First-principles data

Task: estimate the revPBE result for Nb2SrBa3O9 (P63/mmc, #194) (under an applied pressure of 4 GPa).
Answer: hole conductivity effective mass (directional harmonic mean) 2.554 mₑ

Task: estimate the DFT-PBEsol result for AlB2-type HfB2 (P6/mmm) (-1.6% uniaxial strain along [0001]).
Answer: V/N 9.6 A^3/atom
Experimentally, unstrained HfB2 (P6/mmm) has a volume of 9.90 Å³/atom (diffraction).

Q: What does PBE+D4 give for wurtzite AlSb (P63mc, #186)?
A: The V/N is 29.1 A^3/atom.
In the lab, AlSb (F-43m) shows a volume of 28.86 Å³/atom (diffraction).

Task: estimate the DFT (LDA) result for WSSe (P-6m2, #187) (remark: doubtful: it includes the strain energy of another functional's geometry).
Answer: ΔHf -0.80 eV per atom

Task: estimate the DFT (LDA) result for KLaTi2O6 (Amm2) (at 2 GPa) (remark: doubtful).
Answer: V/N 11.4 A^3/atom

Q: What does DFT-PBE give for FeRb4SbCl12 (P4/mmm, #123) (-3% equibiaxial strain in (001), other strain components zero)?
A: The mean distance to the closest neighbouring atom is 2.627 Å, the shortest Cl nearest-neighbour distance is 2.390 Å and the distance from Cl to its farthest first-shell neighbor is 2.438 Å.

Q: What does DFT (r2SCAN) give for NbBaS3 (P63/mmc, #194)?
A: The elastic stiffness constant C33 is 155.1 GPa, the elastic stiffness constant C44 is 1.14 GPa and the Voigt-Reuss-Hill Poisson ratio ν_VRH is 0.392.

Task: estimate the MACE-MPA-0 (machine-learned potential) result for Bi2GaInS6 (P-6m2).
Answer: ΔHf -0.39 eV per atom

Q: What does PET-OMat-S (machine-learned potential) give for ordered PtS0.75Se1.25 (P3m1, #156) (P3m1-ordered, unlike-pair fraction 12%) (remark: doubtful: it includes the strain energy of another functional's geometry)?
A: The ΔHf is -0.37 eV per atom.

Task: estimate the DFT-PBEsol result for ordered In0.5Al0.5P0.5As0.5 (Pm, #6).
Answer: V/N 24.0 A^3/atom

Q: What does PET-OMat-S (machine-learned potential) give for ScVC2 (R-3m) (+1.2% biaxial strain in the (10-10) plane)?
A: The energy relative to the unstrained structure is 4.170 meV/atom and the mean in-plane stress σ∥ (positive = tensile) is 5.223 GPa.

Task: estimate the DFT (LDA) result for Zn2AuPd4Zr (R-3m, #166) (under an applied pressure of 5 GPa).
Answer: calculated energy band gap 0.00 eV

Task: estimate the LAK result for Cr4AlPbC2 (P-6m2).
Answer: net magnetization 0.74 μB per atom

Q: What does vdW-DF-cx give for TiSiO4 (C2, #5) (under an applied pressure of 4 GPa)?
A: The electron effective mass is 4.00 mₑ.

Q: What does PET-OMat-S (machine-learned potential) give for Rb2Au2I5Cl (Cm) (-3% biaxial strain in the (100) plane, other dimensions held)?
A: The energy relative to the unstrained structure is 6.874 meV/atom and the mean in-plane stress σ∥ (positive = tensile) is -0.967 GPa.

Q: What does DFT-PBEsol give for Sc2InAlN4 (C2/m) (+2.4% uniaxial strain along [100], other dimensions held) (remark: doubtful)?
A: The electron effective mass is 0.61 mₑ.

Task: estimate the DFT-PBEsol result for TiGe3O8 (C2/m) (+2% biaxial strain in the (010) plane).
Answer: calculated min. direct gap 1.979 eV

Q: What does RPBE give for a two-dimensional structure of VS2 (uniaxially strained in-plane by +3%, normal to a shortest lattice vector)?
A: The net magnetization is 0.32 μB per atom.

Task: estimate the DFT-PBE result for Sn2SSe (R-3m) (-1% biaxial strain in the (10-10) plane).
Answer: length of lattice vector a 4.229 Å, length of lattice vector c 20.41 Å, volumetric mass density 5.545 g/cm3, mean distance to the closest neighbouring atom 2.941 Å, shortest Se nearest-neighbour distance 3.005 Å and distance from Se to its farthest first-shell neighbor 3.012 Å

Q: What does DFT (r2SCAN) give for Cu2WTi (P4mm, #99)?
A: The V/N is 13.9 A^3/atom.

Task: estimate the DFT-PBE result for InZn2CuSe4 (I-42m, #121).
Answer: ΔHf -0.57 eV per atom

Task: estimate the DFT-PBEsol result for Pd2RuNiGe2 (P-6m2) (at 5 GPa).
Answer: length of lattice vector a 4.149 Å, length of lattice vector c 5.370 Å, volumetric mass density 10.74 g/cm3, mean distance to the closest neighbouring atom 2.470 Å, shortest Ni nearest-neighbour distance 2.396 Å and distance from Ni to its farthest first-shell neighbor 2.730 Å

Task: estimate the DFT-PBEsol result for CrLuAsS (P4/nmm, #129).
Answer: volumetric mass density 7.303 g/cm3, mean distance to the closest neighbouring atom 2.526 Å, length of lattice vector a 4.411 Å, length of lattice vector c 7.805 Å and average Lu-site bond length (4 nearest neighbors) 2.605 Å

Task: estimate the DFT-PBE result for CuLaNCl (R3m, #160).
Answer: volumetric mass density 4.460 g/cm3, mean distance to the closest neighbouring atom 2.053 Å, length of lattice vector a 4.011 Å, length of lattice vector c 20.19 Å and average N-site bond length (first coordination sphere) 1.819 Å

Q: What does PET-OMat-S (machine-learned potential) give for ordered ZnS0.2Te0.8 (I4/mmm, #139)?
A: The V/N is 24.1 A^3/atom.

Q: What does DFT-PBEsol give for orthorhombic NiGe (-1.5% uniaxial strain parallel to [100])?
A: The mean density of states in a window of roughly ±0.2 eV centred on EF is 0.301 states/eV per atom, the energy relative to the unstrained structure is 1.608 meV/atom and the tension-positive uniaxial stress is -2.292 GPa.

Task: estimate the DFT-PBEsol result for Sc2NiO4 (I4/mmm, #139) (remark: doubtful).
Answer: V/N 10.4 A^3/atom

Q: What does PET-OMat-S (machine-learned potential) give for ordered In0.2Ga0.8Sb (R3m, #160)?
A: The ΔHf is -0.12 eV per atom.

Task: estimate the vdW-DF-C09 result for ordered W0.5Mo0.5N (P-6m2, #187) (+2.4% equibiaxial strain in (0001), other strain components zero).
Answer: mean density of states in a window of roughly ±0.4 eV centred on EF 0.469 states/eV per atom

Task: estimate the MACE-MPA-0+D3(BJ) (machine-learned potential) result for Ta2O5 (Cmmm, #65) ((001) biaxial strain, ε = +1.6%).
Answer: V/N 14.5 A^3/atom
In experiments on unstrained Ta2O5 (Pmmm), the volume is 12.73 Å³/atom (diffraction).

Task: estimate the DFT-PBEsol result for Pt3PdS3Te (Pm, #6).
Answer: length of lattice vector a 6.282 Å, cell length b 3.589 Å, length of lattice vector c 7.143 Å, volumetric mass density 9.439 g/cm3, mean distance to the closest neighbouring atom 2.347 Å and conventional unit-cell parameter β 90.50 deg

Task: estimate the DFT-PBEsol result for AlBe3 (P-6m2, #187).
Answer: length of lattice vector a 2.478 Å, length of lattice vector c 8.121 Å, volumetric mass density 2.078 g/cm3 and mean distance to the closest neighbouring atom 2.310 Å